{"compound": "LaCuO₂", "space_group": "P6₃/mmc, #194", "method": "HISS", "remark": "without LO-TO splitting", "top optical phonon [cm-1]": 724, "measured": "LaCuO2 (3-layer polytype, R-3m): highest zone-centre phonon = 652 cm⁻¹ (powder, Raman)"}
{"compound": "TaAs", "space_group": "I4₁md, #109", "method": "DFT (PBEsol)", "remark": "without LO-TO splitting", "top optical phonon [cm-1]": 258, "measured": "highest zone-centre phonon = 260.9 cm⁻¹ (non-centrosymmetric body-centred tetragonal, single crystal, 300 K, polarized Raman scattering)"}
{"compound": "TlSbF₄", "space_group": "C2, #5", "method": "DFT (PBEsol)", "remark": "without LO-TO splitting", "top optical phonon [cm-1]": 473}
{"compound": "NbAuLi", "space_group": "Cmme, #67", "system": "at 3 GPa", "method": "PET-OMat-S (machine-learned potential)", "remark": "without LO-TO splitting", "top optical phonon [cm-1]": 454}
{"compound": "LaRh₂GaGe", "space_group": "I4mm, #107", "method": "DFT (PBEsol)", "remark": "without LO-TO splitting", "top optical phonon [cm-1]": 264}
{"compound": "ordered InP₀.₈Sb₀.₂", "space_group": "Imm2, #44", "system": "-3.6% biaxial strain in the (100) plane", "method": "MACE-MPA-0 (machine-learned potential)", "remark": "without LO-TO splitting", "top optical phonon [cm-1]": 344}
{"compound": "Ba2IrO4", "space_group": "I4/mmm", "system": "-0.5% biaxial strain in the (110) plane", "method": "HSE06 hybrid DFT", "remark": "without LO-TO splitting", "top optical phonon [cm-1]": 590}
{"compound": "Pt₅GaP", "space_group": "P4/mmm, #123", "system": "-4.5% uniaxial strain along [110]", "method": "DFT (PBEsol)", "remark": "without LO-TO splitting", "top optical phonon [cm-1]": 380}
{"compound": "LaAuSb2", "space_group": "P4/nmm", "method": "PET-MAD-S 1.6 (machine-learned potential)", "remark": "without LO-TO splitting", "top optical phonon [cm-1]": 134}
{"compound": "L12 NbRu₃", "system": "-0.8% biaxial strain in the (111) plane", "method": "PET-OMat-S (machine-learned potential)", "remark": "without LO-TO splitting", "top optical phonon [cm-1]": 205}
{"compound": "Ga₂Al₂BP₅", "space_group": "R3m, #160", "method": "GFN1-xTB (tight binding)", "remark": "without LO-TO splitting", "top optical phonon [cm-1]": 650}
{"compound": "TaRuFe4", "space_group": "F-43m", "method": "HSE06 hybrid DFT", "remark": "doubtful; without LO-TO splitting", "top optical phonon [cm-1]": 436}
{"compound": "ZnInAlS₄", "space_group": "I4̄, #82", "system": "+1.5% biaxial strain in the (100) plane", "method": "r2SCAN meta-GGA", "remark": "without LO-TO splitting", "top optical phonon [cm-1]": 439}
{"compound": "LuScGe₂O₇", "space_group": "C2, #5", "method": "HSE06 hybrid DFT", "remark": "without LO-TO splitting", "top optical phonon [cm-1]": 964}
{"compound": "V₆CN₂", "space_group": "P312, #149", "method": "HSE12", "remark": "without LO-TO splitting", "top optical phonon [cm-1]": 742}
{"compound": "Ca₂AuAl₇", "space_group": "P4mm, #99", "method": "PET-OMAD-S (machine-learned potential)", "remark": "without LO-TO splitting", "top optical phonon [cm-1]": 389}
{"compound": "Mg₂TiO₄", "space_group": "P3̄m1, #164", "method": "r2SCAN+D3(BJ)-ATM", "remark": "without LO-TO splitting", "top optical phonon [cm-1]": 775, "measured": "Mg2TiO4 (alloy, Fd-3m): highest zone-centre phonon = 728 cm⁻¹ (Raman spectroscopy)"}
{"compound": "IrSbSe", "space_group": "Pmn2₁, #31", "method": "PET-MAD-S 1.6 (machine-learned potential)", "remark": "without LO-TO splitting", "top optical phonon [cm-1]": 233}
{"compound": "ZnTiO3", "space_group": "Cmc21", "system": "+3% uniaxial strain along [010]", "method": "r2SCAN meta-GGA", "remark": "without LO-TO splitting", "top optical phonon [cm-1]": 764}
{"compound": "Sn2Pt2S7Te", "space_group": "Cm", "method": "DFT (PBEsol)", "remark": "without LO-TO splitting", "top optical phonon [cm-1]": 333}
{"compound": "ordered Sn₀.₅Ge₂.₅C", "space_group": "Cmm2, #35", "system": "at 2 GPa", "method": "r2SCAN meta-GGA", "remark": "without LO-TO splitting", "top optical phonon [cm-1]": 560}
{"compound": "AsSeCl", "space_group": "P3m1", "method": "PET-OMat-S+D3(BJ) (machine-learned potential)", "remark": "without LO-TO splitting", "top optical phonon [cm-1]": 282}
{"compound": "TiCoBi", "space_group": "F-43m", "method": "r2SCAN meta-GGA", "remark": "without LO-TO splitting", "top optical phonon [cm-1]": 239}
{"compound": "Cs₃SO₄Cl", "space_group": "P4̄3m, #215", "method": "DFT (PBEsol)", "remark": "without LO-TO splitting", "top optical phonon [cm-1]": 1028}